1. spinel ZnSc₂O₄: r2SCANh electronic part of the relative permittivity (εel) 3.92, frequency of the softest optical mode at the Brillouin-zone center 121 cm⁻¹, maximum phonon frequency ω_max at Γ (with NAC) 687 cm⁻¹
2. Ba₃ZnNb₂O₉ [P-3m1]: r2SCANh electronic part of the relative permittivity (εel) 4.50, frequency of the softest optical mode at the Brillouin-zone center 97 cm⁻¹, maximum phonon frequency ω_max at Γ (with NAC) 804 cm⁻¹
3. rock-salt BaO: r²SCAN electronic part of the relative permittivity (εel) 3.88, lowest optical phonon frequency 103 cm⁻¹, maximum phonon frequency ω_max at Γ (with NAC) 404 cm⁻¹; vs expt.: electronic permittivity = 3.8 (rock-salt)
4. Ba₂Zr₇O₁₆ [R-3]: HSE electronic part of the relative permittivity (εel) 4.29, frequency of the softest optical mode at the Brillouin-zone center 96 cm⁻¹, maximum phonon frequency ω_max at Γ (with NAC) 769 cm⁻¹
5. Ga₂₇As₂₅N₂ [P1]: r²SCAN electronic part of the relative permittivity (εel) 12.15, frequency of the softest optical mode at the Brillouin-zone center 57 cm⁻¹, maximum phonon frequency ω_max at Γ (with NAC) 517 cm⁻¹, highest principal value of the static permittivity tensor ε(0) 15.1
6. ordered Mg₀.₅Hg₀.₅Se [Pmn2₁]: r2SCANh electronic part of the relative permittivity (εel) 6.30, frequency of the softest optical mode at the Brillouin-zone center 22 cm⁻¹, maximum phonon frequency ω_max at Γ (with NAC) 314 cm⁻¹
7. Zr₂SnO₆ [P-31m]: B3LYP electronic part of the relative permittivity (εel) 4.39, frequency of the softest optical mode at the Brillouin-zone center 53 cm⁻¹, maximum phonon frequency ω_max at Γ (with NAC) 705 cm⁻¹
8. CrTi₂O₅ [P-1]: HSE06, on the structure from r2SCAN+U electronic part of the relative permittivity (εel) 5.48
9. FeVMoO₇ [P-1]: HSE06, on the structure from r2SCAN+U electronic part of the relative permittivity (εel) 4.00
10. monoclinic double perovskite Sr₂DyTaO₆: r2SCANh electronic part of the relative permittivity (εel) 3.89, frequency of the softest optical mode at the Brillouin-zone center 83 cm⁻¹, maximum phonon frequency ω_max at Γ (with NAC) 817 cm⁻¹
11. ordered GaSe₀.₅S₀.₅ [P-3m1]: r²SCAN electronic part of the relative permittivity (εel) 6.29; vs expt.: GaSe0.5S0.5 (alloy, P63/mmc): electronic permittivity = 6.21 (single-oscillator fit of optical refractive index)
12. CuV2O6 [P-1]: HSE06, on the structure from r2SCAN+U electronic part of the relative permittivity (εel) 4.50
13. NaLi2ErI6 [C2]: r²SCAN electronic part of the relative permittivity (εel) 3.74
14. paraelectric LiTaO₃: B3LYP electronic part of the relative permittivity (εel) 4.59, frequency of the softest optical mode at the Brillouin-zone center -151 cm⁻¹, maximum phonon frequency ω_max at Γ (with NAC) 908 cm⁻¹; vs expt.: LiTaO3 (R3c): electronic permittivity = 4.5 (single crystal, in the basal plane, 300 K, infrared reflectivity fit)
15. calcio-olivine (Ca₂SiO₄): HSE electronic part of the relative permittivity (εel) 2.71, frequency of the softest optical mode at the Brillouin-zone center 81 cm⁻¹, maximum phonon frequency ω_max at Γ (with NAC) 1020 cm⁻¹
16. Rb2ThMo3O12 [C2/c]: r2SCANh electronic part of the relative permittivity (εel) 3.21, frequency of the softest optical mode at the Brillouin-zone center 43 cm⁻¹, maximum phonon frequency ω_max at Γ (with NAC) 997 cm⁻¹
17. Ba₂PbTeO₆ [C2/m]: HSE electronic part of the relative permittivity (εel) 4.34, frequency of the softest optical mode at the Brillouin-zone center 62 cm⁻¹, maximum phonon frequency ω_max at Γ (with NAC) 689 cm⁻¹
18. CdAl4P4Se [R3m]: r2SCANh electronic part of the relative permittivity (εel) 6.95, frequency of the softest optical mode at the Brillouin-zone center 43 cm⁻¹, maximum phonon frequency ω_max at Γ (with NAC) 486 cm⁻¹
19. YScO₂(O₂) [Cm]: r²SCAN electronic part of the relative permittivity (εel) 4.20, frequency of the softest optical mode at the Brillouin-zone center 166 cm⁻¹, maximum phonon frequency ω_max at Γ (with NAC) 908 cm⁻¹, average frequency of the IR-active modes 317 cm⁻¹
20. orthorhombic Cu₂CdGeS₄: r2SCANh electronic part of the relative permittivity (εel) 6.81, frequency of the softest optical mode at the Brillouin-zone center 50 cm⁻¹, maximum phonon frequency ω_max at Γ (with NAC) 411 cm⁻¹, mean Born effective charge Z* of germanium 2.84 e, largest principal refractive index 2.65
21. alpha-BiFeO₃: HSE06, on the structure from r2SCAN+U+rVV10 electronic part of the relative permittivity (εel) 6.43
22. Nd2O3 [Ia-3]: r2SCANh electronic part of the relative permittivity (εel) 3.79, frequency of the softest optical mode at the Brillouin-zone center 79 cm⁻¹, maximum phonon frequency ω_max at Γ (with NAC) 576 cm⁻¹
23. Sr2ZnS3 [Pnma]: r²SCAN electronic part of the relative permittivity (εel) 4.86, frequency of the softest optical mode at the Brillouin-zone center 49 cm⁻¹, maximum phonon frequency ω_max at Γ (with NAC) 331 cm⁻¹, average frequency of the IR-active modes 164 cm⁻¹
24. zircon-type ScAsO₄: r²SCAN electronic part of the relative permittivity (εel) 3.84, lowest optical phonon frequency 96 cm⁻¹, maximum phonon frequency ω_max at Γ (with NAC) 951 cm⁻¹, polar coupling factor 1/ε(∞) − 1/ε(0) 0.1818
25. Ti₃SnO₈ [Cmmm]: r²SCAN electronic part of the relative permittivity (εel) 6.09, frequency of the softest optical mode at the Brillouin-zone center -57 cm⁻¹, maximum phonon frequency ω_max at Γ (with NAC) 800 cm⁻¹
26. Hf₂TiO₆ [P4₂/mnm]: r2SCAN0 electronic part of the relative permittivity (εel) 4.43, frequency of the softest optical mode at the Brillouin-zone center 73 cm⁻¹, maximum phonon frequency ω_max at Γ (with NAC) 835 cm⁻¹
27. Ca₂Hf₃O₈ [C2/m]: r²SCAN electronic part of the relative permittivity (εel) 3.60, frequency of the softest optical mode at the Brillouin-zone center 88 cm⁻¹, maximum phonon frequency ω_max at Γ (with NAC) 674 cm⁻¹
28. Mg2VN3 [Cmc21]: r²SCAN electronic part of the relative permittivity (εel) 5.69, frequency of the softest optical mode at the Brillouin-zone center 202 cm⁻¹, maximum phonon frequency ω_max at Γ (with NAC) 928 cm⁻¹, average frequency of the IR-active modes 435 cm⁻¹, lattice contribution to the static permittivity 6.19
29. MgZn₂Se₃ [Cc]: HSEsol electronic part of the relative permittivity (εel) 5.46, frequency of the softest optical mode at the Brillouin-zone center 55 cm⁻¹, maximum phonon frequency ω_max at Γ (with NAC) 320 cm⁻¹
30. Ba₃Al₂P₄ [Pnma]: HSEsol electronic part of the relative permittivity (εel) 7.73, frequency of the softest optical mode at the Brillouin-zone center 45 cm⁻¹, maximum phonon frequency ω_max at Γ (with NAC) 446 cm⁻¹
31. Sr₂Ta₂O₇ [Cmcm]: r2SCANh electronic part of the relative permittivity (εel) 3.94, frequency of the softest optical mode at the Brillouin-zone center 6 cm⁻¹, maximum phonon frequency ω_max at Γ (with NAC) 894 cm⁻¹
32. Mg2In3CrS8 [R-3m]: HSE06, on the structure from r2SCAN electronic part of the relative permittivity (εel) 5.75